rhombohedral CaAl2As2O7 (space group #167) by HSE06 hybrid DFT → calculated least direct gap 5.71 eV, calculated band gap with spin-orbit coupling 5.57 eV
wurtzite CdTe by HSE06 hybrid DFT → calculated least direct gap 1.56 eV, calculated band gap with spin-orbit coupling 1.25 eV [experimental value: CdTe (wurtzite, P63mc): band gap 1.53 eV (nanostructure, micro-photoluminescence)]
Cd2SiS4 (space group I-42m) by HSE06 hybrid DFT → calculated least direct gap 3.71 eV
MnSb3C8N8H20F24 (space group P1) by HSE06 hybrid DFT → calculated least direct gap 1.76 eV
Al2BiSb (space group I-42d) by HSE06 hybrid DFT → calculated least direct gap 1.27 eV
trigonal LaRhTeO6 (space group #163) by HSE06 hybrid DFT → calculated least direct gap 4.21 eV, calculated band gap with spin-orbit coupling 4.14 eV, density 6.32 g/cm³, energy above competing phases -57 meV/atom
orthorhombic Mg4ZnO5 (space group #36) by HSE06 hybrid DFT → calculated least direct gap 4.54 eV, density 3.41 g/cm³, energy above competing phases 72 meV/atom
Bi2Fe4O9 (space group Pbam) by HSE06 hybrid DFT → calculated least direct gap 3.60 eV [experimental value: Bi2Fe4O9 (Pbam): smallest direct gap 2.8 eV (film, optical)]
rhombohedral RhBO3 (space group #167) by HSE06 hybrid DFT → calculated least direct gap 3.23 eV, calculated band gap with spin-orbit coupling 3.13 eV
tetragonal CaBe2N2 (space group #140) by HSE06 hybrid DFT → calculated least direct gap 3.83 eV
orthorhombic K2ZnTe2 (space group #72) by HSE06 hybrid DFT → calculated least direct gap 2.95 eV, calculated band gap with spin-orbit coupling 2.67 eV, density 3.65 g/cm³, energy above competing phases -44 meV/atom [experimental value: band gap 3.0 eV (powder, optical)]
monoclinic YAsTe3 (space group #11) by r2SCAN+rVV10 → calculated least direct gap 0.74 eV
Mg2ZnS3 (space group Cmc21) by HSE06 hybrid DFT → calculated least direct gap 4.19 eV
Sr7Mn6O19 (space group C2/m) by HSE06 hybrid DFT → calculated least direct gap 3.80 eV
fluorite CaF2 by HSE06 hybrid DFT → calculated least direct gap 9.72 eV [experimental value: smallest direct gap 12.1 eV (far-UV reflectance)]
defect chalcopyrite ZnGa2Se4 by HSE06 hybrid DFT → calculated least direct gap 2.49 eV, density 5.04 g/cm³, energy above competing phases -26 meV/atom [experimental value: band gap 2.2 eV (defect chalcopyrite, 298 K, approximate), density 5.21 g/cm³ (defect chalcopyrite, structure uncertain)]
cubic Ba3SrO4 (space group #221) by HSE06 hybrid DFT → calculated least direct gap 3.46 eV
rhombohedral AlGeTe (space group #166) by HSE06 hybrid DFT → calculated least direct gap 1.26 eV, calculated band gap with spin-orbit coupling 1.19 eV
perovskite PrRhO3 by HSE06 hybrid DFT (remark: 4f levels left out) → calculated least direct gap 2.20 eV, calculated band gap with spin-orbit coupling 2.19 eV
cubic LaMn3Rh4O12 (space group #204) by HSE06 hybrid DFT → calculated least direct gap 2.44 eV, density 7.17 g/cm³, energy above competing phases -14 meV/atom
HfSn2O6 (space group Pbcn) by HSE06 hybrid DFT → calculated least direct gap 4.26 eV, calculated band gap with spin-orbit coupling 4.27 eV
wolframite InTaO4 (space group P2/c) by HSE06 hybrid DFT → calculated least direct gap 5.49 eV, calculated band gap with spin-orbit coupling 5.31 eV
monoclinic Sr3Ta2O8 (space group #15) by HSE06 hybrid DFT → calculated least direct gap 5.62 eV
monoclinic MgGa(HPO4)(PO4)·2H2O (space group #4) by HSE06 hybrid DFT → calculated least direct gap 6.65 eV